* MoSSe in No. 164, under uniaxial strain of +4.5% in the [0001] direction, other dimensions fixed: PBE0 calculated bandgap energy 2.06 eV [lab value: MoSSe (Janus 1H monolayer, P3m1): optical gap 1.75 eV (monolayer, 77 K, photoluminescence)]
* Bi2Sb4Se3Te6, atomically thin sheet, isotropic in-plane strain of +4%: DFT-HSE06 calculated bandgap energy 0.68 eV
* Li2Ag3 in No. 139, under biaxial strain of +2.4% in the (001) plane: MACE-MPA-0 (machine-learned potential) strain energy Es 1.933 meV per atom, average of the two in-plane principal stresses (tension taken as positive) 0.809 GPa
* Ba2ZrTiO6 in No. 139, same cell size and shape as Sr2ZrTiO6: DFT-PBEsol low-frequency dielectric constant 54.7
* ZrTi3O8 in No. 21: DFT-PBEsol unit cell dimension a 5.405 Å, length of lattice vector b 9.893 Å, c 5.414 Å, crystal density 4.162 g/cm^3, average distance from each atom to its closest neighbor 1.939 Å, distance from oxygen to the closest atom in its first coordination shell 1.908 Å
* CoCuIn2 in No. 123: DFT-PBE (remark: not the ground state) DOS within ~0.2 eV of EF 0.387 states/eV per atom, ⟨vF⟩ 6.073 10⁵ m/s, spin polarisation near the Fermi level -15.70 %, maximum local spin moment 0.731 μ_B
* PtNi2 in No. 139, same cell size and shape as FeNi2: DFT-PBEsol DOS within ~0.2 eV of EF 1.480 states/eV per atom, ⟨vF⟩ 3.141 10⁵ m/s, spin polarisation near the Fermi level -56.65 %, maximum local spin moment 0.618 μ_B
* WGeSi in No. 8, uniaxial [010] strain of -4.5%: DFT-r2SCAN average volume per atom 13.9 Å³ per atom
* IrNi3Ge2Si2 in No. 6: PET-OMat-S (machine-learned potential) average volume per atom 13.6 Å³ per atom
* Zr2Ni8AgGa in No. 160: SevenNet-l3i5 (machine-learned potential) average volume per atom 13.2 Å³ per atom
* BaSrF4 in No. 129: DFT-PBEsol lowest zone-centre optic mode frequency (negative when imaginary) 64.21 1/cm, average high-frequency dielectric constant 2.357, polarization-averaged long-wavelength refractive index 1.535, birefringence (ne − no) 0.002
* alpha-Na2MoO4, uniaxial [001] strain of +1%: rev-vdW-DF2 (remark: doubtful) average electron effective mass 4.46 m0
* AuSi4 in No. 68, at a pressure of 2.5 GPa: r2SCAN+SOC density of states at the Fermi level 0.384 states/eV per atom
* Li2AgSn in No. 216: DFT-r2SCAN DOS within ~0.2 eV of EF 0.260 states/eV per atom, ⟨vF⟩ 10.34 10⁵ m/s
* MgMn2Te3 in No. 164, same cell size and shape as CdMn2Te3: DFT-PBE maximum local spin moment 4.242 μ_B
* NbP in No. 109: MACE-MPA-0+D3(BJ) (machine-learned potential) shear modulus (VRH average) 122.2 GPa, Young's modulus (Voigt–Reuss–Hill average) 316.6 GPa, elastic tensor component C11 443.2 GPa, elastic tensor component C12 199.5 GPa, elastic tensor component C13 178.4 GPa, elastic tensor component C33 350.9 GPa [lab value: C11 350 GPa (tetragonal non-centrosymmetric, single crystal, 77 K, ultrasound pulse-echo), C33 270 GPa (tetragonal non-centrosymmetric, single crystal, 77 K, ultrasound pulse-echo)]
* GaAl4P5 in No. 160: DFT-HSE06 calculated bandgap energy 2.22 eV
* Cd2ZnCl6 in No. 164, uniaxial [11-20] strain of +4.5%: DFT (LDA) calculated bandgap energy 3.21 eV
* antifluorite K2S: DFT-PBE (remark: without LO-TO splitting) highest phonon wavenumber at q = 0 (without LO–TO splitting) 156 1/cm
* GeSi4C5 in R3m: PET-OMAD-S (machine-learned potential) lowest zone-centre optic mode frequency (negative when imaginary) 129.1 1/cm
* CdZn3S4 in No. 156: DFT-PBEsol formation energy per atom -0.74 eV/atom
* HfV3O8 in No. 71: DFT-PBEsol DOS within ~0.4 eV of EF 0.471 states/eV per atom, spin polarisation near the Fermi level 94.75 %, maximum local spin moment 1.035 μ_B
* Rb2Ag2SiGeO6 in C2, on the lattice of K2Ag2SiGeO6: DFT-HSE06 calculated bandgap energy 2.90 eV
* ReNBr in No. 187: PBE+rVV10L DOS within ~0.2 eV of EF 0.653 states/eV per atom
* Si7Ge in P-43m, +1.2% biaxial strain in the (001) plane: HSE06@PBE calculated bandgap energy 0.86 eV
* NiAs-type CrTe in No. 194: DFT-PBE DOS within ~0.2 eV of EF 0.532 states/eV per atom, ⟨vF⟩ 3.798 10⁵ m/s, spin polarisation near the Fermi level 43.63 %, maximum local spin moment 3.620 μ_B [lab value: ordered moment 2.45 μB (NiAs type, for Cr)]
* CuAu-ordered InGaSb2 in P-4m2, -1% biaxial strain in the (001) plane: DFT (LDA) lowest zone-centre optic mode frequency (negative when imaginary) 41.88 1/cm
* Sn2GeSiO8 in No. 82: rigid-ion Morse (force field) lowest zone-centre optic mode frequency (negative when imaginary) 44.89 1/cm
* TiSi2TaC4 in No. 156: DFT-PBE DOS within ~0.2 eV of EF 0.282 states/eV per atom
* NiI2, sheet: DFT-PBE (remark: not the ground state) maximum local spin moment 1.248 μ_B
* Cu in No. 225: SCAN average volume per atom 11.4 Å³ per atom [lab value: volume 11.79 Å³/atom (293 K, diffraction)]
* KMgYH6 in No. 156: MACE-MPA-0 (machine-learned potential) (remark: without LO-TO splitting) highest phonon wavenumber at q = 0 (without LO–TO splitting) 1313 1/cm